First-principles data

We ran SevenNet-l3i5 (machine-learned potential) on tetragonal HfNb4N5 (space group I4/m) and found that its shear modulus (Hill average) is 93.01 GPa, its Young's modulus (Hill average) is 251.7 GPa, its elastic constant C11 is 406.0 GPa, its elastic constant C12 is 233.7 GPa, its elastic constant C13 is 182.0 GPa and its elastic constant C33 is 578.4 GPa.

We ran PBEsol on a (110)-oriented tetragonal PdAu4Ag4 surface (space group I4/mmm) (12.2-Å-thick slab) and found that its density of states within about 0.2 eV of the Fermi level is 0.262 states/eV per atom.

When orthorhombic YSc2Ti3Pt3 (space group Amm2) is calculated with SevenNet-l3i5 (machine-learned potential), the volume is 19.5 Å³ per atom.

When the (001) surface of Nb6Mo5Rh (space group Immm) (20.3 Å film) is calculated with HSE12 (remark: doubtful: it includes the strain energy of another functional's geometry), the surface energy is 3.23 J/m².

We ran r2SCAN+D3(BJ) on HgO (space group P3221) and found that its lattice constant a is 3.588 Å and its lattice constant c is 8.760 Å. In experiments on it, a = 3.577, c = 8.681 Å (diffraction).

We ran r2SCAN on a (010)-oriented surface of blossite (copper divanadate) (15.2-Å-thick slab) (remark: not the ground state) and found that its largest spin moment on one atom is 0.684 μB.

When monoclinic CuCd2GaTe3S (space group Cm) is calculated with HSE12s, the theoretical band gap is 1.48 eV.

When a (110)-oriented cubic NaSrAs surface (space group F-43m) (12.6-Å-thick slab) is calculated with SOGGA, the surface energy is 0.57 J/m².

When a (010)-oriented orthorhombic Mn2Rh3Ge surface (space group Cmmm) (19.2-Å-thick slab) is calculated with PBEsol, the density of states within about 0.2 eV of the Fermi level is 0.522 states/eV per atom, the spin polarisation near the Fermi level is 46.44 % and the largest spin moment on one atom is 3.945 μB.

We ran HSE06 on a free-standing 2D crystal of monoclinic CaMnCl6 (space group C2) (thickness 1 layer) and found that its theoretical band gap is 2.66 eV.

When cubic Ca6Sn2NF (space group Fm-3m) is calculated with r2SCAN, the lattice constant a is 9.780 Å.

When K2CdSnS4 (space group C2) is calculated with HSE06, the shortest distance between two atoms is 2.397 Å.